| crystal | symmetry | case | theory | remark | result | lab value |
|---|---|---|---|---|---|---|
| Ra2AsI | R-3m | -3% uniaxial strain along [11-20], other dimensions held | HSE06 | - | calculated smallest direct gap 1.806 eV | - |
| MgHfIrAl | F-43m | - | r2SCAN | - | calculated smallest direct gap 1.668 eV | - |
| double perovskite Cs$_2$InBiCl$_6$ | - | - | B1WC | - | calculated smallest direct gap 1.629 eV | - |
| orthorhombic GaAl$_5$P$_6$ | C222 | - | HSE06 | - | calculated smallest direct gap 2.303 eV | - |
| trigonal As$_2$Se$_3$ | P$\bar{3}$m1 | under 4 GPa | r2SCAN+rVV10 | - | calculated smallest direct gap 0.421 eV | As2Se3 (phase not stated) at ambient pressure: smallest direct gap 2.2 eV (single crystal, optical absorption and photoconduction) |
| Ag2ZnGeS4 | Pc | same cell size and shape as Ag2ZnSiS4 | HSE06 | - | calculated smallest direct gap 2.373 eV | unstrained Ag2ZnGeS4 (tetragonal, I-42m): band gap 2.5 eV |
| perovskite MgGeO$_3$ | Pnma | - | DD-r2SCANH | - | calculated smallest direct gap 6.385 eV | MgGeO3 (Pbca): optical gap 5.68 eV (polycrystal, 295 K, diffuse reflectance) |
| wurtzite GaN | - | strained +4.5% in shear between [0001] and [1$\bar{1}$00] | HSE06 | - | calculated smallest direct gap 3.069 eV | unstrained GaN (hexagonal, P63mc): band gap 3.4 eV |
| zinc-blende GaAs | F$\bar{4}$3m | +3% uniaxial strain parallel to [001] | r2SCANh | - | calculated smallest direct gap 1.248 eV | unstrained GaAs (F-43m): band gap 1.43 eV (bulk) |
| Cs4AgI3 | Cmmm | at 8 GPa | HSE06 | - | calculated smallest direct gap 1.376 eV | - |
| rhombohedral CaMgTe$_2$ | R$\bar{3}$m | - | r2SCAN | - | calculated smallest direct gap 3.068 eV | - |
| monoclinic MgZn$_5$SSe$_5$ | Cm | - | HSE06 | - | calculated smallest direct gap 2.241 eV | - |
| monoclinic InBiO$_4$ | P2/c | at the lattice parameters of YBiO$_4$ | r2SCAN+rVV10 | doubtful: the gap is so narrow that the bands may be crossed or inverted | calculated smallest direct gap 0.053 eV | - |
| triclinic Cu$_2$InAlSSe$_3$ | P1 | - | HSE06 | - | calculated smallest direct gap 1.630 eV | - |
| cubic PdTl$_2$Cl$_6$ | Fm$\bar{3}$m | - | LDA (VWN) | - | calculated smallest direct gap 1.015 eV | - |
| Ga2AlTe3 | C2/m | - | r2SCAN0 | - | calculated smallest direct gap 2.772 eV | - |
| cubic SnF$_4$ | I$\bar{4}$3m | under 6 GPa | r2SCAN | - | calculated smallest direct gap 2.399 eV | - |
| RbNaAg2Se2 | P-3m1 | on the lattice of KNaAg2Se2 | M05-2X | - | calculated smallest direct gap 3.599 eV | - |
| hexagonal AuCuSc$_2$O$_4$ | P$\bar{6}$m2 | under 4 GPa | HSE06 | - | calculated smallest direct gap 3.094 eV | - |
| orthorhombic Sc$_2$S$_2$Se | Immm | - | HSEsol | - | calculated smallest direct gap 2.522 eV | - |
| orthorhombic HfTi$_2$SiO$_8$ | Imm2 | - | HSE06 | - | calculated smallest direct gap 3.418 eV | - |
| triclinic BaB$_2$ZrS$_3$O$_3$ | P1 | - | PBE0-1/3 | - | calculated smallest direct gap 4.896 eV; shear modulus (Hill average) 28.74 GPa; Young's modulus (Hill average) 73.32 GPa; Poisson's ratio (Hill average) 0.276; longitudinal speed of sound in a polycrystal 5.019 km/s; transverse speed of sound in a polycrystal 2.794 km/s | - |
| orthorhombic BaSi$_6$N$_8$O | Imm2 | biaxially strained by -1.2% in the (001) plane | AM05 | - | calculated smallest direct gap 4.426 eV | - |
| hexagonal LiSr$_2$CuAs$_2$ | P$\bar{6}$m2 | - | TPSSh | - | calculated smallest direct gap 1.076 eV | - |